Crystal  Space group  System  expt.  Functional  Remark  Result
NbCoPb  F-43m  (110) surface, 8.5 Å film  -  PBEsol  -  work function 4.27 eV
TaNb₃Ru₄  Cmmm  (010) slab, 6.0 Å film  -  RPBE  -  density of states within about 0.2 eV of the Fermi level 1.196 states/eV per atom
HfRu  -  slab model of the (110) surface, about 9 Å thick  -  PBE+SOC  -  calculated band gap 0.00 eV
BiSb5Te9  Cm  sheet, 2 layers  -  PBE+D3(BJ)  -  electron affinity 4.29 eV
CuPt-type Ga₂AsSb  -  (112̄0) slab, 8.3 Å film  -  PBE+D3(BJ)  doubtful: it includes the strain energy of another functional's geometry  surface energy 0.67 J/m2
Fe₃Co  Cmmm  (010) slab, 8.1 Å film  -  PBE  -  mean distance to the nearest neighbour 2.435 Å; distance between the film's outermost nuclei 6.111 Å; shortest distance between two atoms 2.380 Å
demicheleite-(I) (bismuth sulfoiodide)  -  neutral Bi on the S site (Bi_S), 24-atom cell  -  r²SCAN+D3(BJ)  -  mean outward shift of the defect site's first shell of neighbours 0.107 Å; largest shift of a host atom 0.285 Å
NiAs-type PtSn  P63/mmc  (10-10) surface, 3.6 Å film  -  PBEsol  -  density of states within about 0.2 eV of the Fermi level 0.520 states/eV per atom
Sc₃Al₂N₅  R3̄m  neutral vacant N site (Va_N) (site 3 of 3), 40-atom cell  -  PBEsol  -  mean outward shift of the defect site's first shell of neighbours 0.063 Å; largest shift of a host atom 0.078 Å
Al₅In₃P₆As₂  C2  -  -  PET-MAD-S 1.6+D3(BJ) (machine-learned potential)  -  volume 22.6 Å³/atom
Ta₄VC₅  R3̄m  -  -  PBE  -  density of states within about 0.4 eV of the Fermi level 0.386 states/eV per atom
BaAl₄  I4/mmm  (100) slab, 6.9 Å film  -  PBE  -  mean distance to the nearest neighbour 2.879 Å; distance between the film's outermost nuclei 4.877 Å; shortest distance between two atoms 2.691 Å
SnGe₂Si₇C₂  Cm  -  -  PET-OMat-S (machine-learned potential)  -  elastic Debye temperature 487.6 K
PtCuAl₄  I422  (100) slab, 9.1 Å film  -  PBE  -  calculated band gap 0.00 eV
Sb₂STe₂  R3m  nanosheet, 1 layer  -  HSE06  doubtful  ionization potential 5.04 eV
InGaPAs  P3m1  Si substituting for P (next to 3 Ga and 1 In), 12.5% Si  -  PBE  -  lattice constant a 4.104 Å; lattice constant c 13.76 Å; mean distance from the doped site to its 4 nearest neighbours 2.473 Å; change in volume per atom -0.150 %
orthorhombic magnesium silicon nitride  -  (100) slab, 13.2 Å film  MgSiN2 (Pna21): smallest direct gap 6.35 eV (film, optical transmittance)  PBE0@PBE  -  calculated smallest direct gap 4.389 eV
Ge3SSeTe  P3m1  -  -  PBEsol  -  volume 21.9 Å³/atom
SbBr3  C2/m  -  SbBr3 (orthorhombic): formation enthalpy -259.4 kJ/mol (298 K)  SCAN  doubtful: it includes the strain energy of another functional's geometry  formation energy -0.78 eV/atom
SiGe  P2₁  -  Si0.5Ge0.5 (alloy, amorphous): optical gap 1.45 eV (film, hydrogenated a-Si,Ge:H, about 50 at.% Ge, glow discharge, Tauc plot)  TPSS  -  calculated band gap 0.34 eV
V2Cl3Br3  -  S substituting for Cl in a sheet, 16.7% S  -  r2SCAN  doubtful: the cells may differ in a second way, such as a distortion that only some of them made, so their differences needn't come from the stated change  ionization potential 6.61 eV
ZrN (zirconium nitride)  P6₃/mmc  neutral vacant Zr site (Va_Zr), under +1.5% of biaxial strain in the (0001) plane, 36-atom cell, Zr-rich  -  PET-OMat-S (machine-learned potential)  -  formation energy 4.01 eV
TaVO₅  P2₁/m  N-for-O substitution (N_O) (next to 1 V), 5% N  -  PBEsol  -  calculated widest gap near the Fermi level 0.771 eV; calculated gap between filled and empty levels 0.021 eV
GeSi₂  Imm2  (010) slab, 11.8 Å film, hydrogen-capped  -  PBE  -  calculated smallest direct gap 0.989 eV